Calculated properties

Q: What does PBE0 give for K2Si2O5 (potassium disilicate) [Cc]?
A: The cell volume per atom is 15.7 Å³/atom.
Measurements on K2Si2O5 (Cc) find a volume of 15.15 Å³/atom (150 K, diffraction).

Q: What does B3LYP give for α-manganese molybdate?
A: The cell volume per atom is 14.8 Å³/atom.
As measured, MnMoO4 (C2/m) has a volume of 14.23 Å³/atom (diffraction).

Task: estimate the BEEF-vdW result for cubic cadmium selenide [F-43m].
Answer: cell volume per atom 30.5 Å³/atom
As measured, CdSe (P63mc) has a volume of 28.05 Å³/atom (diffraction).

Q: What does PBE0 give for hcp cobalt?
A: The cell volume per atom is 12.7 Å³/atom.
In the lab, it shows a volume of 11.07 Å³/atom (diffraction).